According to DFT (r2SCAN), GaSc2C (R3m) has a volume of 17.1 Å³ per atom. At the rMS-RPBEl level, Ga2Fe2S5 (P-3m1) (+2.4% [11-20] uniaxial strain, lateral dimensions fixed) (remark: not the ground state) shows a net moment of 0.89 μB per atom. According to DFT (PBEsol), Zn5CdTe6 (P3m1) has a lowest optical phonon at the zone centre (negative if imaginary) of 23.12 cm⁻¹, a mean lattice thermal conductivity at 300 K of 6.402 W/(m K), a lattice thermal conductivity across the c axis at 300 K of 7.163 W/(m K) and a mean lattice thermal conductivity at 300 K with a single isotope of each element of 6.577 W/(m K). At the MS-PBEl level, Ba3Sc2ZrSO8 (C2/m) (remark: doubtful: it includes the strain energy of another functional's geometry) shows an energy of formation of -2.80 eV per atom. At the hybrid DFT (HSE06) level, GaAl2B2As5 (R3m) (on the lattice of InAl2B2As5) shows a calculated band gap of 0.88 eV. At the DFT (PBEsol) level, Cu5Au3 (Cmmm) ((001) plane strained biaxially by -1.2%) shows a lowest optical phonon at the zone centre (negative if imaginary) of 60.21 cm⁻¹. According to DFT (r2SCAN), GaPtMg2Sr (I4mm) has an energy of formation of -0.61 eV per atom. According to PET-OMat-S+D3(BJ) (machine-learned potential), GaBPSb (I212121) has a volume of 18.7 Å³ per atom. According to hybrid DFT (HSE06), SnIn2Te5 (P1) has an energy of formation of -0.27 eV per atom. According to MACE-MPA-0 (machine-learned potential), Sc4HgAs4S (R3m) has a shear modulus (Hill average) of 9.97 GPa, a Young's modulus (Hill average) of 28.16 GPa, an elastic constant C11 of 71.53 GPa, an elastic constant C12 of 46.74 GPa, an elastic constant C13 of 41.82 GPa and an elastic constant C33 of 75.02 GPa. At the hybrid DFT (HSE06) level, CoGdSi3 (Fmm2) shows a density of states within about 0.4 eV of the Fermi level of 0.235 states/eV per atom, a spin polarisation near the Fermi level of 2.79 % and a largest spin moment on one atom of 7.071 μB. At the DFT (PBEsol) level, InCoPtSc (F-43m) shows an elastic constant C12 of 126.6 GPa, an elastic constant C44 of 87.37 GPa, a largest spin moment on one atom of 1.095 μB, a Poisson's ratio (Hill average) of 0.323, a longitudinal speed of sound in a polycrystal of 4.625 km/s and a transverse speed of sound in a polycrystal of 2.367 km/s. According to DFT (r2SCAN), InPd2Zr (P63/mmc) has a resistivity at 300 K of 24.5 μΩ cm. According to DFT (PBEsol), V3B4 (Immm) (uniaxial [100] strain of +1%) has a lowest optical phonon at the zone centre (negative if imaginary) of 251.8 cm⁻¹. At the SOGGA level, Li6PO5I (F-43m) shows a static permittivity of 7.8. At the DD-RSH-CAM level, AlGa2BP4 (Amm2) (uniaxial [010] strain of -3%) shows a calculated band gap of 1.52 eV. At the DFT-LDA level, AlGa4In2P7 (Imm2) (uniaxial [100] strain of +1%) shows a calculated smallest direct gap of 1.054 eV. According to MVS, Fr2Mn2BrCl5 (Amm2) (remark: not the ground state) has a net moment of 1.00 μB per atom. According to DFT (PBEsol), SrSbS2Cl (C2/m) has an energy of formation of -1.30 eV per atom. Experimentally, ZnLiAs (F-43m) at ambient pressure has a band gap of 1.51 eV (300 K, optical absorption edge). According to PBEsol+D3(BJ), half-Heusler ZnLiAs (at 1.5 GPa) has a calculated band gap of 1.05 eV. According to DFT (r2SCAN), ordered AlP0.25Sb0.75 (R3m) has a density of 3.863 g/cm³, a mean distance to the nearest neighbour of 2.555 Å, a lattice constant a of 4.244 Å and a mean distance from the Al site to its 4 nearest neighbours of 2.603 Å. At the AM05 level, La4Ba3O9 (R3) (remark: doubtful: it includes the strain energy of another functional's geometry) shows an energy of formation of -3.00 eV per atom. According to MACE-MPA-0 (machine-learned potential), Zr4CO3 (P2/m) (remark: doubtful: it relaxed to a cell whose proportions differ from the given one's by over 8%) has a shear modulus (Hill average) of 77.84 GPa, a Young's modulus (Hill average) of 207.1 GPa, a Poisson's ratio (Hill average) of 0.330, a longitudinal speed of sound in a polycrystal of 6.667 km/s, a transverse speed of sound in a polycrystal of 3.355 km/s and an elastic Debye temperature of 479.4 K. According to DFT (PBEsol), ordered Al0.75Ga0.25O (P1) (+2.4% [001] uniaxial strain, lateral dimensions fixed) has a lowest optical phonon at the zone centre (negative if imaginary) of 147.0 cm⁻¹, a mean electronic relative permittivity of 4.303 and a long-wavelength refractive index (mean over directions) of 2.074. At the r²SCAN+D4 level, NaCsPH (P3m1) (at 1 GPa) shows a volume of 25.7 Å³ per atom. According to AM05, BaMgHg2Al2 (P-3m1) has a density of states within about 0.2 eV of the Fermi level of 0.406 states/eV per atom. According to LDA (VWN), In7Sn2 (P-31m) has a density of states within about 0.4 eV of the Fermi level of 0.456 states/eV per atom. At the DFT-LDA level, Hg2ZnSe3 (P3m1) (at 4 GPa) shows a calculated band gap of 0.00 eV. Experiment gives unstrained AlPO4 (P3121) a volume of 12.86 Å³/atom (diffraction). According to MS-PBEl, cristobalite-type AlPO4 (I-4) (-1% biaxial strain in the (001) plane) has a volume of 16.0 Å³ per atom. At the HSE12s+SOC level, Al2Ni4ZrY (P-6m2) shows a calculated band gap of 0.00 eV. At the r²SCAN+D3(BJ) level, ordered In0.5Ga0.5S0.75Se0.25 (R3m) ((0001) plane strained biaxially by +2%) shows a lattice constant a of 3.849 Å, a lattice constant c of 47.51 Å, a density of 4.447 g/cm³, a mean distance to the nearest neighbour of 2.474 Å, a shortest distance from In to its first shell of neighbours of 2.515 Å and a longest distance from In to its first shell of neighbours of 2.789 Å. At the PET-OMAD-S+D3(BJ) (machine-learned potential) level, V6Pb2BaO18 (C2) shows a volume of 14.5 Å³ per atom.